When Ba₄Fe₃ZrO₁₂ in No. 204 is calculated with r²SCAN, the cell volume per atom is 13 Å³ per atom.
When Mg3Ir(CN)3 in P63/m is calculated with DFT-LDA, the cell volume per atom is 12 Å³ per atom.
When Fe₃Co₂Ga in No. 123 is calculated with r²SCAN, the cell volume per atom is 12 Å³ per atom.
We ran r²SCAN on ReO2 in P21/c and found that its cell volume per atom is 10 Å³ per atom. Experiment gives ReO2 (Pbcn) a volume of 10.41 Å³/atom (diffraction).
When Ra₂ThTiO₆ in No. 38 is calculated with r2SCANh, the cell volume per atom is 17 Å³ per atom.
We ran r²SCAN on Pb₂Th₃O₈ in No. 139 and found that its cell volume per atom is 17 Å³ per atom.
When NiCu₃ in No. 221 is calculated with r²SCAN, the cell volume per atom is 11 Å³ per atom.
We ran GGA-PBE on LuIr₂Ge in No. 139 (NM calculation) and found that its cell volume per atom is 19 Å³ per atom.
We ran r2SCAN+U on MgMn₂Cl₆ in No. 136 and found that its cell volume per atom is 23 Å³ per atom.
We ran GGA-PBE on Tl₂CrO₄ (thallium chromate) in No. 12 and found that its cell volume per atom is 20 Å³ per atom. Experimentally, Tl2CrO4 (Pnma) has a volume of 17.92 Å³/atom (diffraction).
We ran r2SCAN+rVV10 on Rb₂Te (rubidium telluride) in No. 164 and found that its cell volume per atom is 44 Å³ per atom.
When YPd₂Al₃ in No. 191 is calculated with r²SCAN, the cell volume per atom is 17 Å³ per atom.
We ran r2SCAN+U on monoclinic trirutile CrTa₂O₆ and found that its cell volume per atom is 12 Å³ per atom. Measurements on it find a volume of 11.64 Å³/atom (diffraction).
When Co3TiO5 in C2 is calculated with r2SCAN+U, the cell volume per atom is 10 Å³ per atom.
When BaS₃ (barium trisulfide) in No. 18 is calculated with r2SCAN+rVV10, the cell volume per atom is 27 Å³ per atom. Measurements on BaS3 (P21212) find a volume of 24.16 Å³/atom (diffraction).
We ran r²SCAN on GdIn in P4/mmm and found that its cell volume per atom is 27 Å³ per atom. When GdIn (P4/mmm) is measured, the volume is 26.70 Å³/atom (diffraction).
We ran r²SCAN on CsZnNiF6 in Imma and found that its cell volume per atom is 15 Å³ per atom.
We ran r2SCAN+U+rVV10 on Cs₂FeAuCl₆ in No. 139 and found that its cell volume per atom is 27 Å³ per atom.
We ran r2SCAN+rVV10 on ordered Mg₁.₅Cd₁.₅MnTe₄ in No. 31 and found that its cell volume per atom is 34 Å³ per atom.
When Cs3CuRhO5 in C2/m is calculated with r²SCAN, the cell volume per atom is 25 Å³ per atom.
When CuIn₂PN₄ in No. 82 is calculated with r²SCAN, the cell volume per atom is 12 Å³ per atom.
When Ta₆C₅ in No. 12 is calculated with GGA-PBE, the cell volume per atom is 12 Å³ per atom.
We ran r2SCAN+rVV10 on CaPtO₃ in No. 148 and found that its cell volume per atom is 13 Å³ per atom. Measurements on CaPtO3 (Cmcm) find a volume of 11.40 Å³/atom (diffraction).
When CaZnAl in No. 187 is calculated with r²SCAN, the cell volume per atom is 22 Å³ per atom.
When SrPb₂Cl₆ in No. 143 is calculated with r2SCAN+rVV10, the cell volume per atom is 25 Å³ per atom.
We ran GGA-PBE on γ-MoNi₃ and found that its cell volume per atom is 12 Å³ per atom. When MoNi3 (Pmmn) is measured, the volume is 11.90 Å³/atom (diffraction).
When Cs3CuF6 in Fm-3m is calculated with GGA-PBE, the cell volume per atom is 22 Å³ per atom.
We ran r²SCAN on Ga3SeS2 in C2/m and found that its cell volume per atom is 32 Å³ per atom.
We ran HSE on Li₂FeVO₄ in No. 44 and found that its cell volume per atom is 9 Å³ per atom.
When K2Al2Ti3O10 in C2/m is calculated with r2SCAN+rVV10, the cell volume per atom is 12 Å³ per atom.
We ran GGA-PBE on tetragonal scheelite bismuth vanadate and found that its cell volume per atom is 13 Å³ per atom. In experiments on BiVO4 (Pbcn), the volume is 13.51 Å³/atom (diffraction).
We ran r²SCAN on CsF₄ in No. 122 and found that its cell volume per atom is 20 Å³ per atom.